{"formula": "ScBi2FeO6", "sg": "#146", "xc": "LAK", "magnetic moment [μB/atom]": 0.49}
{"formula": "LaScB2O6", "sg": "#148", "case": "+1.5% uniaxial strain parallel to [11-20]", "xc": "r2SCAN", "length of lattice vector c [Å]": 16.41, "D_calc [g/cc]": 4.215, "mean distance to the closest neighbouring atom [Å]": 1.561, "shortest Sc–X distance (X in the first shell) [Å]": 2.106, "maximum first-shell Sc–neighbour separation r_max [Å]": 2.125, "average lateral strain [%]": -0.594}
{"formula": "Zn2SnGeO6", "sg": "#146", "case": "+2% biaxial strain parallel to (0001)", "xc": "PBE", "atomic volume [Å³ per atom]": 11.1}
{"formula": "TiCu3Al8", "sg": "#21", "xc": "PET-OMat-S (machine-learned potential)", "enthalpy of formation [eV per atom]": -0.05}
{"formula": "In2Ga2PBi3", "sg": "#25", "xc": "PBE+D3(BJ)", "remark": "doubtful: it includes the strain energy of another functional's geometry", "enthalpy of formation [eV per atom]": 0.02}
{"formula": "Hf4MoN5", "sg": "#166", "xc": "MACE-MPA-0 (machine-learned potential)", "elastic constant C44 [GPa]": 139.7, "Poisson's ratio ν_H in the Hill approximation": 0.319, "longitudinal acoustic velocity (polycrystalline average) [km s⁻¹]": 5.737, "isotropic aggregate V_S [km s⁻¹]": 2.958, "Debye characteristic temperature from elastic data [K]": 437.4}
{"formula": "Pt2PdCoSi4", "sg": "#6", "xc": "WC", "electronic DOS in a window of about ±0.2 eV centered on the Fermi energy [states/eV per atom]": 0.280}
{"formula": "ZrW2MoN4", "sg": "#10", "case": "+1.6% uniaxial deformation along [100], cell otherwise fixed", "xc": "PBE", "theoretical band-gap energy [eV]": 0.00}
{"formula": "zinc-blende InP", "sg": "F-43m", "case": "-1.5% uniaxial strain along [110]", "xc": "LDA", "remark": "without LO-TO splitting", "ω_max(Γ) [1/cm]": 308, "measured": "unstrained InP (zinc blende, F-43m): highest zone-centre phonon = 305 cm⁻¹ (single crystal, 300 K, Raman scattering)"}
{"formula": "In3GaSe3S", "sg": "P3m1", "case": "+1% biaxial strain in the (0001) plane, other dimensions held", "xc": "PBE+D3(BJ)", "remark": "doubtful: the gap is so narrow that the bands may be inverted", "hole effective mass (harmonic mean over directions) [m₀]": 0.114}
{"formula": "HfNb3O8", "sg": "#47", "xc": "LAK", "remark": "doubtful: it includes the strain energy of another functional's geometry", "enthalpy of formation [eV per atom]": -2.96}
{"formula": "In4Te2SeS", "sg": "P3m1", "xc": "PBE+D3(BJ)", "atomic volume [Å³ per atom]": 31.0}
{"formula": "GeTe", "case": "sheet, -3% biaxial strain in its plane", "xc": "HSE06@PBE", "EA [eV]": 3.34}
{"formula": "Sr2HfTiO6", "sg": "#38", "xc": "PBE", "remark": "doubtful: it includes the strain energy of another functional's geometry", "enthalpy of formation [eV per atom]": -3.28}
{"formula": "NiAl7", "sg": "#139", "case": "biaxially strained by +3.6% in the (001) plane, cell otherwise fixed", "xc": "MEAM (force field)", "lowest zone-centre optic mode frequency (negative when imaginary) [1/cm]": 111.2}
{"formula": "GeSiN2O", "sg": "#9", "xc": "PBEsol+D3(BJ)", "remark": "doubtful: it includes the strain energy of another functional's geometry", "ΔE relative to the Cm configuration [meV per atom]": 11.68}